Y2SnTe4 (C2/m)
functional: TASK
calculated minimum direct band gap: 1.660 eV

CuNa₂LiO₂ (I4/mmm)
functional: PBEsol
remark: doubtful
directionally averaged hole effective mass (harmonic mean): 2.601 m₀

Li₂H₆PtO₆ (P-3), (0001) in-plane biaxial strain of -2.25%
functional: HSE06+D3
calculated minimum direct band gap: 4.644 eV
total energy per atom referenced to zero strain: 3.778 meV per atom
⟨σ∥⟩ (tension positive): -3.212 GPa

Zr₃HfC₂N₂ (Cmmm)
functional: BEEF-vdW
volume per atom: 12.5 Å³ per atom

ZrO₂ (zirconium dioxide) (C2/m)
functional: HSE06+BSE
exciton binding energy (lowest direct state): 0.969 eV
EX (lowest bright state): 5.278 eV
n(589 nm) with excitonic effects: 2.085
experimental value: ZrO2 (phase not stated): refractive index = 2.2 (at 633 nm)

CdPb₂S₃ (Immm)
functional: PBEsol
min. optical phonon freq. at Γ (imag. as negative): -28.90 cm^-1

CaSrI₃Br (C2/m)
functional: MACE-MPA-0+D3(BJ) (machine-learned potential)
compression modulus: 14 GPa

MoSnS2Se2 (P-6m2)
functional: rVV10
remark: doubtful: it relaxed to a cell whose proportions differ from the given one's by over 8%
second-order elastic constant C33: 51.82 GPa
second-order elastic constant C44: 2.11 GPa
Poisson's ratio νH in the Hill approximation: 0.386

Nb3Ir (Pm-3n)
functional: HSE06
volume per atom: 16.9 Å³ per atom
experimental value: volume = 16.89 Å³/atom (diffraction)

LaBiO4 (C2/c)
functional: r2SCAN
min. optical phonon freq. at Γ (imag. as negative): 92.47 cm^-1

Sc3NiAu2 (P4/mmm), on the lattice of Sc3NiZn2
functional: r2SCAN
ρλ along the c-axis: 12.03 10⁻¹⁶ Ω m²

CuNiMo (I4mm)
functional: HISS
volume per atom: 12.3 Å³ per atom

PtNi₃Si₈ (Pm-3m)
functional: PBEsol
N(E) within ~0.4 eV of EF: 0.286 states/eV per atom
highest Γ-point phonon frequency of the simulation cell: 433.9 cm^-1
NiSi₂–PtSi₂ mixing energy (Fm-3m endmembers as reference): 18.55 meV per atom

Zr2AgSi (P4/mmm)
functional: r2SCAN
volume per atom: 18.5 Å³ per atom

La2Ir2Ni (C2/m)
functional: PBEsol
N(E) within ~0.4 eV of EF: 0.666 states/eV per atom

GaRu₈ (I4/mmm)
functional: r2SCAN
remark: without LO-TO splitting
top zone-centre optical mode: 252 cm^-1

Ni2CuGa (P4/mmm)
functional: LDA (VWN)
remark: doubtful
mean Fermi velocity ⟨vF⟩: 3.816 10⁵ m/s

YNiSb (P63/mmc)
functional: PET-OMat-S (machine-learned potential)
compression modulus: 88 GPa

TlAuBr₄ (C2/m), (010) in-plane biaxial strain of -1.5%
functional: r2SCAN+rVV10
calculated minimum direct band gap: 0.936 eV

Ga₂Ru₂YC (P4/mmm)
functional: SevenNet-0 (machine-learned potential)
volume per atom: 15.7 Å³ per atom

AlAgNi (Cmcm)
functional: PBEsol
formation energy from the elements: -0.30 eV per atom

Zn₂Hg₂BeSe₅ (I-4m2)
functional: r2SCAN+rVV10
calculated minimum direct band gap: 0.845 eV

Pt₂RhSc (P4/mmm), -1% strain applied along the [100] axis
functional: LDA
N(E) within ~0.2 eV of EF: 0.849 states/eV per atom
mean Fermi velocity ⟨vF⟩: 4.213 10⁵ m/s

Au₃W (P6₃/mmc)
functional: r2SCAN
formation energy from the elements: 0.57 eV per atom

Zn₂ZrAg (Amm2)
functional: LDA
calculated band gap: 0.00 eV

Sb₂S₂Se (R-3m), at a pressure of 1 GPa
functional: r2SCAN+D3(BJ)
min. optical phonon freq. at Γ (imag. as negative): 57.43 cm^-1

GeTiO3 (P21/m)
functional: HLE17
remark: doubtful
effective mass of electrons: 1.89 m₀

MgLi₂Br₂Cl₂ (Cmmm)
functional: PET-OMat-S (machine-learned potential)
formation energy from the elements: -1.82 eV per atom

phenacite-type germanium(IV) nitride, (10-10) biaxial strain, ε∥ = -3%, ε⊥ = 0
functional: GW (G0W0 from r2SCAN)
calculated band gap: 4.70 eV

NiCu₂Y₆Mg₃ (Cmmm), (010) biaxial strain, ε∥ = +1%, ε⊥ = 0
functional: PBEsol
remark: without LO-TO splitting
top zone-centre optical mode: 214 cm^-1

β-molybdenum digermanide
functional: PET-OMAD-S (machine-learned potential)
volume per atom: 14.8 Å³ per atom
experimental value: MoGe2 (Pnma): volume = 15.65 Å³/atom (diffraction)

CsAlTe2 (Ama2)
functional: r2SCAN
effective mass of electrons: 0.68 m₀